Computed values

hexagonal Ni3Sn, (0001) in-plane biaxial strain of -0.8% by r2SCAN → lattice parameter a 5.203 Å, c 4.233 Å, crystallographic density D_x 9.865 g/cm^3, average nearest-neighbor distance 2.522 Å, d_min(Sn–first shell) 2.602 Å, distance from Sn to its farthest first-shell neighbor 2.631 Å [experiment: unstrained Ni3Sn (LT, Mg3Cd type, P63/mmc): a = 5.298 Å (XRD)]
orthorhombic magnesium silicon nitride (space group No. 33), uniaxially strained by +2.4% along [100] by r2SCAN → lattice parameter a 5.398 Å, b 6.390 Å, c 4.974 Å, crystallographic density D_x 3.113 g/cm^3, average nearest-neighbor distance 1.826 Å, d_min(N–first shell) 1.732 Å [experiment: MgSiN2 (Pna21): a = 5.271, b = 6.469, c = 4.984 Å (10 K, time-of-flight neutron powder diffraction, on the paper's own axes); unstrained MgSiN2 (Pna21): density 3140 kg/m³ (ceramic, 300 K)]
strontium monoaluminate (SrAl2O4) (space group No. 40) by r2SCAN → lattice parameter a 8.490 Å, b 8.859 Å, c 5.127 Å, crystallographic density D_x 3.541 g/cm^3, average nearest-neighbor distance 1.861 Å
Al3CaGe2La2Pt (space group No. 38) by r2SCAN → lattice parameter a 4.361 Å, b 12.47 Å, c 7.268 Å, crystallographic density D_x 6.212 g/cm^3, average nearest-neighbor distance 2.840 Å
diindium trisulfide (In2S3) (space group No. 12), (001) in-plane biaxial strain of +1% by r2SCAN → lattice parameter a 6.637 Å, b 11.50 Å, c 6.572 Å, crystallographic density D_x 4.594 g/cm^3, average nearest-neighbor distance 2.581 Å, d_min(S–first shell) 2.572 Å [experiment: unstrained In2S3 (I41/amd): density 4.63 g/cm³]
Mo2Se6W (space group No. 8), at a pressure of 1.5 GPa by HSE06+D3 → lattice parameter a 5.632 Å, b 9.755 Å, c 6.630 Å, crystallographic density D_x 8.075 g/cm^3, average nearest-neighbor distance 2.503 Å, d_min(Se–first shell) 2.502 Å
TiSTe (space group P-6m2), at 3 GPa by r2SCAN+D3(BJ) → lattice parameter a 3.434 Å, c 12.54 Å, crystallographic density D_x 5.382 g/cm^3, average nearest-neighbor distance 2.593 Å, d_min(S–first shell) 2.460 Å, distance from S to its farthest first-shell neighbor 2.460 Å
Cs2F6LiRh (space group No. 164) by r2SCAN → lattice parameter a 6.220 Å, c 5.133 Å, crystallographic density D_x 4.727 g/cm^3, average nearest-neighbor distance 2.218 Å
α-aluminum trihydride by r2SCAN → lattice parameter a 4.418 Å, c 11.74 Å, crystallographic density D_x 1.506 g/cm^3, average nearest-neighbor distance 1.705 Å, average distance d_avg from H to the 2 nearest atoms 1.705 Å [experiment: a = 4.449, c = 11.804 Å (α), density 1.477 g/cm³ (α)]
As3In5P2 (space group No. 119) by r2SCAN → lattice parameter a 4.265 Å, c 30.09 Å, crystallographic density D_x 5.223 g/cm^3, average nearest-neighbor distance 2.604 Å
Cd2S3SeZn2 (space group No. 1) by HSE06 → lattice parameter a 3.881 Å, b 6.384 Å, c 7.376 Å, crystallographic density D_x 4.867 g/cm^3, average nearest-neighbor distance 2.419 Å
Cu2CdSnSTe3 (space group Cm), at 1.5 GPa by r2SCAN → lattice parameter a 8.516 Å, b 8.539 Å, c 7.277 Å, crystallographic density D_x 5.936 g/cm^3, average nearest-neighbor distance 2.448 Å, d_min(Cu–first shell) 2.269 Å
AsCdK (space group No. 129) by r2SCAN → lattice parameter a 4.572 Å, c 7.917 Å, crystallographic density D_x 4.545 g/cm^3, average nearest-neighbor distance 3.015 Å
Li3Sc3Ag3Al2Ga (space group Imm2), -1% biaxial strain in the (001) plane by r2SCAN → lattice parameter a 4.509 Å, b 13.53 Å, c 6.515 Å, crystallographic density D_x 5.038 g/cm^3, average nearest-neighbor distance 2.762 Å, d_min(Ga–first shell) 2.760 Å
SnTi3 (space group No. 221), uniaxially strained by -0.5% along [111] by r2SCAN → lattice parameter a 4.150 Å, crystallographic density D_x 6.094 g/cm^3, average nearest-neighbor distance 2.929 Å, d_min(Ti–first shell) 2.929 Å, distance from Ti to its farthest first-shell neighbor 2.940 Å, mean lateral strain ε_lat 0.093 % [experiment: unstrained SnTi3 (P63/mmc): density 6 g/cm³]
tetrafluorogermane (GeF4) (space group No. 217), at a pressure of 1 GPa by HSE06+D3 → lattice parameter a 5.310 Å, crystallographic density D_x 3.296 g/cm^3, average nearest-neighbor distance 1.689 Å, d_min(Ge–first shell) 1.689 Å, distance from Ge to its farthest first-shell neighbor 1.689 Å [experiment: GeF4 (I-43m) at ambient pressure: density 3.148 g/cm³ (solid); GeF4 (cubic, I-43m) at ambient pressure: a = 5.485 Å (213 K)]
AlFe6Ge (space group No. 123) by r2SCAN → lattice parameter a 3.648 Å, c 7.309 Å, crystallographic density D_x 7.423 g/cm^3, average nearest-neighbor distance 2.579 Å
B8 baria, uniaxially strained by +1.2% along [1-100] by r2SCAN → lattice parameter a 3.815 Å, c 6.609 Å, crystallographic density D_x 6.170 g/cm^3, average nearest-neighbor distance 2.736 Å, d_min(Ba–first shell) 2.736 Å, distance from Ba to its farthest first-shell neighbor 2.763 Å [experiment: unstrained BaO (rock salt, Fm-3m): density 5.992 g/cm³ (298 K, X-ray density)]
CaCo2GeSi (space group No. 107) by r2SCAN → lattice parameter a 3.897 Å, c 10.10 Å, crystallographic density D_x 5.604 g/cm^3, average nearest-neighbor distance 2.417 Å
elemental fluorine (F) (space group No. 12), at a pressure of 1.5 GPa by r2SCAN+D3(BJ) (remark: doubtful) → lattice parameter a 5.026 Å, b 2.943 Å, c 3.748 Å, crystallographic density D_x 2.527 g/cm^3, average nearest-neighbor distance 1.398 Å, d_min(F–first shell) 1.398 Å [experiment: F2 (solid) at ambient pressure: density 1.9 g/cm³]
Cs2NaTlF6 (space group Fm-3m) by r2SCAN → lattice parameter a 8.992 Å, crystallographic density D_x 5.547 g/cm^3, average nearest-neighbor distance 2.393 Å [experiment: a = 8.995 Å (quoted from Schneider and Hoppe's 1970 synthesis paper)]
CdLiNaO2 (space group No. 156) by r2SCAN → lattice parameter a 3.383 Å, c 6.235 Å, crystallographic density D_x 4.686 g/cm^3, average nearest-neighbor distance 2.141 Å, d_min(O–first shell) 1.956 Å, distance from O to its farthest first-shell neighbor 2.399 Å
half-Heusler GaPtTa by r2SCAN → lattice parameter a 6.020 Å, crystallographic density D_x 13.57 g/cm^3, average nearest-neighbor distance 2.607 Å
GeLi2PbS4 (space group No. 121) by PBEsol → lattice parameter a 6.498 Å, c 7.677 Å, crystallographic density D_x 4.323 g/cm^3, average nearest-neighbor distance 2.378 Å [experiment: a = 6.522, c = 7.76 Å (tetragonal, 173 K), density 4.244 g/cm³ (tetragonal, 173 K, calculated from X-ray cell)]